First-principles data

[r²SCAN+rVV10] MgV2O2F8 (space group C2/m, No. 12): mean atomic volume = 13.8 A^3/atom
[HSE06] ordered In0.25Al0.75Bi (space group Cm, No. 8): mean atomic volume = 33.5 A^3/atom
[HISS] CuAgP (space group F-43m): mean atomic volume = 16.2 A^3/atom
[r²SCAN] ordered Sn0.5Si0.5PbO4 (space group C2/m, No. 12): mean atomic volume = 11.8 A^3/atom
[r²SCAN+SOC] Ti2TaC3 (space group Immm, No. 71): mean atomic volume = 10.5 A^3/atom
[LDA] Ag2CuSn (space group Pmmm, No. 47): mean atomic volume = 16.4 A^3/atom
[r²SCAN] Cd3HgZn2Te6 (space group P3m1): mean atomic volume = 33.0 A^3/atom
[r²SCAN] L12 Pt3Sn (space group Pm-3m, No. 221), +0.5% equibiaxial strain in (111): mean atomic volume = 16.4 A^3/atom [experiment: unstrained Pt3Sn (Pm-3m): volume = 16.00 Å³/atom (diffraction)]
[HSE06] ordered Cs0.5Rb1.5Te (space group P-4m2, No. 115): mean atomic volume = 54.3 A^3/atom
[r²SCAN+rVV10] Rb2GeF4Br2 (space group I4/mmm, No. 139), +2.25% equibiaxial strain in (100): mean atomic volume = 24.9 A^3/atom
[rev-vdW-DF2] wurtzite gallium(III) arsenide: mean atomic volume = 23.3 A^3/atom [experiment: GaAs (F-43m): volume = 22.59 Å³/atom (diffraction)]
[MACE-MPA-0 (machine-learned potential)] ordered Ba1.5Ca2.5Cd (space group P1, No. 1): mean atomic volume = 42.5 A^3/atom
[PBEsol] Zr3O4 (space group I4/mmm, No. 139): mean atomic volume = 12.1 A^3/atom
[r²SCAN] La2Fe2O3S2 (space group I4/mmm, No. 139): mean atomic volume = 16.2 A^3/atom
[r²SCAN+rVV10] Cd4ZnSe2Te3 (space group Imm2): mean atomic volume = 30.7 A^3/atom
[SevenNet-l3i5 (machine-learned potential)] Ag2CdPbTe4 (space group I-42m, No. 121): mean atomic volume = 36.4 A^3/atom